- Nb₃WO₆ (R3, No. 146): GGA-PBEsol volume 11.1 Å³ per atom
- Ag₂Hg₂P₂Se₇S (P1, No. 1): DFT-LDA energy of mixing from AgHgPS4 and AgHgPSe4 in the Pc structure 3.098 meV/atom
- Sc₅N₄ (R3̄m, No. 166): HSE06+D3(BJ) volume 12.4 Å³ per atom
- SnGe₂C (R3m, No. 160): r²SCAN density of states within about 0.2 eV of the Fermi level 0.042 states/eV per atom
- K₃Ta₂BiO₉ (P3̄m1, No. 164): MACE-MPA-0 (machine-learned potential) energy of formation -2.29 eV per atom
- CaCoRuGe2 (I-4m2): optB88-vdW volume 17.6 Å³ per atom
- NbCrCo (Imma, No. 74), at 12 GPa: HSE lowest optical phonon at the zone centre (negative if imaginary) -101.0 cm⁻¹
- CaZr₂TeO₈ (Cmmm, No. 65), -1.5% biaxial strain in the (001) plane: HSE (remark: without LO-TO splitting) top optical phonon 840 cm⁻¹
- Na₂LiAg₃C₆ (R32, No. 155): GGA-PBEsol static permittivity 5.4
- CsInF2Cl2 (P4/mmm): GGA-PBEsol mean electron mass 0.38 electron masses
- In₂Ga₂S₃Se (R3m, No. 160): optB88-vdW volume 25.7 Å³ per atom
- Mg₃SSeTe (Imm2, No. 44): HSE calculated band gap 2.79 eV
- MgLi₂SiSSe₃ (Cm, No. 8): GGA-PBEsol energy of formation -1.01 eV per atom
- MnGaGe (P4/nmm, No. 129), -2.4% uniaxial strain along [100], other dimensions held: PBEsol+DMFT calculated band gap 0.00 eV
- ScMn₂Si₂ (I4/mmm, No. 139): PBEsol+DMFT largest lasting moment of a d shell in the paramagnet 1.713 μB, largest instantaneous moment of a d shell 2.467 μB
- ruthenium monosilicide (RuSi) (Cmcm, No. 63): GGA-PBEsol volume 14.3 Å³ per atom
- barium aluminum niobate (Ba₂AlNbO₆) (Fm3̄m, No. 225): HSE calculated band gap 4.49 eV
- Cu₂In (Cmcm, No. 63), at 8 GPa: HSE calculated band gap 0.00 eV
- cesium dichloroiodate (CsICl₂) (P6₃/mmc, No. 194): r²SCAN calculated band gap 2.74 eV
- LaHgAsO (P4/nmm, No. 129): GGA-PBEsol energy of formation -1.70 eV per atom
- Sc₃ZnGa₃Ge₂ (P6̄2m, No. 189): DFT-LDA density of states within about 0.2 eV of the Fermi level 0.459 states/eV per atom
- Ca2LaAlO (P4/mmm): DFT-LDA density of states within about 0.4 eV of the Fermi level 0.405 states/eV per atom
- AgIn₂AsTe₂ (I4̄m2, No. 119): r²SCAN lattice constant a 4.451 Å, lattice constant c 19.46 Å, density 5.753 g/cm³, mean distance to the nearest neighbour 2.724 Å
- D03 trimanganese silicide, -3.6% uniaxial strain along [001]: HSE calculated band gap 0.00 eV [lab value: unstrained Mn3Si (Fm-3m): band gap 0 eV (a metal, no gap)]